Computed values

Within rev-vdW-DF2, a neutral N vacancy (site 3 of 3) in Hf3Zr2N5 in C2/m (30-atom cell) is found to have an electronic density of states near the Fermi level (within about 0.4 eV) of 0.337 states/eV per atom.

L21 InMnNi<sub>2</sub> was studied in r2SCAN, where its electronic density of states near the Fermi level (within about 0.4 eV) equals 0.575 states/eV per atom, its electron spin polarization in an energy window around E<sub>F</sub> equals -38.49 % and its largest atomic spin magnetic moment equals 3.781 μB. When it is measured, the ordered moment is 3.7 μB (for Mn, 15 K, XMCD).

Within LDA, Pb substituting for Sn in delta-AuSn in P63/mmc (1 in 16) (remark: doubtful) is found to have an electronic density of states near the Fermi level (within about 0.4 eV) of 0.311 states/eV per atom.

Within PBE, hexagonal NiZr<sub>2</sub>As<sub>2</sub> in P6<sub>3</sub>/mmc is found to have an electronic density of states near the Fermi level (within about 0.4 eV) of 0.247 states/eV per atom.

Within SCAN, the V<sub>Mg</sub>[0] defect in cubic Al<sub>2</sub>Mg in Fd-3m (periodic cell with 48 atoms) is found to have an electronic density of states near the Fermi level (within about 0.4 eV) of 0.421 states/eV per atom.

orthorhombic Zn<sub>2</sub>AlMg<sub>5</sub> in Amm2 was studied in PBE, where its electronic density of states near the Fermi level (within about 0.4 eV) equals 0.366 states/eV per atom and its highest Γ-point phonon frequency of the simulation cell equals 294.2 cm^-1.

The Ga<sub>Zn</sub> defect in tetragonal ZnPtY<sub>2</sub> in P4/mmm (25% Ga doping) was studied in r2SCAN, where its electronic density of states near the Fermi level (within about 0.4 eV) equals 0.540 states/eV per atom.

The Zn<sub>Ni</sub> defect (site 2 of 2) in monoclinic Ni<sub>2</sub>CoRuSi<sub>8</sub> in P2/m (on 1 of 4 sublattice sites) was studied in PBE, where its electronic density of states near the Fermi level (within about 0.4 eV) equals 0.293 states/eV per atom.

Within r2SCAN, Ni substituting for Co in Co in Fm-3m (12.5% Ni) is found to have an electronic density of states near the Fermi level (within about 0.4 eV) of 0.863 states/eV per atom, an electron spin polarization in an energy window around E<sub>F</sub> of -70.36 %, a total spin magnetic moment of the cell of 13.63 μB and a largest atomic spin magnetic moment of 1.974 μB.

The S<sub>N</sub> defect in InTi<sub>2</sub>N MAX phase (on 1 of 8 sublattice sites) was studied in r2SCAN, where its electronic density of states near the Fermi level (within about 0.4 eV) equals 0.525 states/eV per atom.

The V<sub>B</sub>[0] defect in tetragonal W<sub>2</sub>B in I4/mcm (periodic cell with 24 atoms) was studied in PBEsol, where its electronic density of states near the Fermi level (within about 0.4 eV) equals 0.538 states/eV per atom.

Within revPBE, the V<sub>Ca</sub>[0] defect in rhombohedral Ga<sub>2</sub>CaSb<sub>2</sub> in R-3m (periodic cell with 35 atoms) is found to have an electronic density of states near the Fermi level (within about 0.4 eV) of 0.174 states/eV per atom.

Within LDA, hexagonal Co<sub>6</sub>TiSi<sub>5</sub>Ge in P-6m2 is found to have an electronic density of states near the Fermi level (within about 0.4 eV) of 0.682 states/eV per atom.

Within PBE, orthorhombic ZrN in Cmcm (+2.25% biaxial strain in the (10-10) plane) is found to have an electronic density of states near the Fermi level (within about 0.4 eV) of 0.305 states/eV per atom.

The V<sub>Mo</sub>[0] defect (site 1 of 3) in orthorhombic Mo<sub>3</sub>TiS<sub>4</sub>Se<sub>4</sub> in Pmm2 (periodic cell with 24 atoms) was studied in r2SCAN, where its electronic density of states near the Fermi level (within about 0.4 eV) equals 0.139 states/eV per atom.

Within r2SCAN, hexagonal CuCaP in P6<sub>3</sub>/mmc (remark: doubtful: the average over energy may be far from the value at the Fermi level itself, and can even change the other way) is found to have an electronic density of states near the Fermi level (within about 0.4 eV) of 0.163 states/eV per atom.